First-principles data

| compound | space group | case | expt. | functional | theoretical energy band gap [eV] |
|---|---|---|---|---|---|
| LaAlTe2 | Pm | - | - | evGW@r2SCAN | 0.97 |
| CsNa2BN2 | I4/mmm | - | - | SCAN | 2.96 |
| HgSnSe | Cmme | external pressure of 6 GPa | - | LDA | 0.00 |
| Cd2ZrO4 | Imma | - | - | r2SCAN+D3(BJ) | 2.02 |
| Cd2Zn3S2Te3 | R3m | biaxially strained by +2.4% in the (0001) plane | - | r2SCAN+D4 | 0.66 |
| Ga4Al2BAs7 | R3m | - | - | r2SCAN0 | 1.49 |
| Al3AsSb2 | I-4m2 | - | - | PBEsol+D3(BJ) | 0.94 |
| Zr2Pd4HgAu | Cmmm | - | - | r2SCAN+D3(BJ) | 0.00 |
| Pd3PtIn4 | Pm | - | - | HSE12s+SOC | 0.00 |
| MgZnSi2P4 | Cm | - | - | r2SCAN+rVV10 | 0.68 |
| hexagonal close-packed Ti | - | uniaxial [0001] strain of -2% | unstrained Ti (P63/mmc): band gap 0 eV (a metal, no gap) | HSE06 | 0.00 |
| Ta3Nb4 | I4/mmm | biaxially strained by -0.75% in the (110) plane | - | HSE06 | 0.00 |